Q: What does PBEsol, Reuss's bound at 300 K, on the crystal relaxed again in that give for AuIn2 (space group Fm-3m, #225)?
A: The bulk modulus is 63 GPa.

Task: estimate the HSE06 result for Be2SiO4 (space group R-3).
Answer: bulk modulus 191 GPa
Experiment gives Be2SiO4 (R-3) a bulk modulus of 201 GPa (phenakite, high-pressure diffraction).

Task: estimate the BEEF-vdW, Reuss's bound, as under hydrostatic pressure result for 1T-TiSe2 (space group P-3m1, #164).
Answer: bulk modulus 9 GPa

Task: estimate the r²SCAN+D3 result for Nb4AlC3 MAX phase.
Answer: bulk modulus 233 GPa

Task: estimate the revPBE+D3 result for YCu2 (space group Imma).
Answer: bulk modulus 96 GPa

Task: estimate the optB86b-vdW result for GdAl2 (space group Fd-3m, #227).
Answer: bulk modulus 78 GPa
In experiments on GdAl2 (Fd-3m), the bulk modulus is 78 GPa.

Task: estimate the PBE+D3 result for skutterudite CeRu4Sb12.
Answer: bulk modulus 106 GPa
In experiments on it, the bulk modulus is 96.6 GPa (filled skutterudite, single crystal, 4.2 K, ultrasonic phase comparison).

Q: What does r²SCAN+D4 give for MAX-phase Ti2GaN?
A: The bulk modulus is 175 GPa.
As measured, Ti2GaN (P63/mmc) has a bulk modulus of 189 GPa (powder, synchrotron XRD in a diamond anvil cell to 50 GPa).

Q: What does LDA give for hexagonal Ti5Si3?
A: The bulk modulus is 157 GPa.
When it is measured, the bulk modulus is 140 GPa (single crystal, Hill average of elastic constants measured by resonance).

Q: What does revPBE give for α-Sr3(PO4)2 (space group R-3m, #166)?
A: The bulk modulus is 68 GPa.
In the lab, it shows a bulk modulus of 89.5 GPa (powder, room-temperature synchrotron XRD in multianvil press to 20 GPa).

Q: What does optB86b-vdW give for Ni2SiO4 (space group Fd-3m)?
A: The bulk modulus is 212 GPa.
As measured, it has a bulk modulus of 227 GPa (single crystal, single-crystal X-ray diffraction in a diamond cell).

Q: What does r²SCAN+rVV10, Reuss's bound, as under hydrostatic pressure give for otavite (CdCO3) (space group R-3c, #167)?
A: The bulk modulus is 104 GPa.
Experiment gives CdCO3 (R-3c) a bulk modulus of 98 GPa (powder, 295 K, X-ray P-V data to 7.3 GPa).

Q: What does revPBE give for orthorhombic perovskite CaZrO3?
A: The bulk modulus is 142 GPa.
In the lab, it shows a bulk modulus of 154 GPa.

Task: estimate the BLYP result for Bi12TiO20 (space group I23).
Answer: bulk modulus 37 GPa

Task: estimate the revPBE result for SmScO3 (space group Pnma, #62).
Answer: bulk modulus 151 GPa

Q: What does r²SCAN0 give for C49 ZrSi2?
A: The bulk modulus is 140 GPa.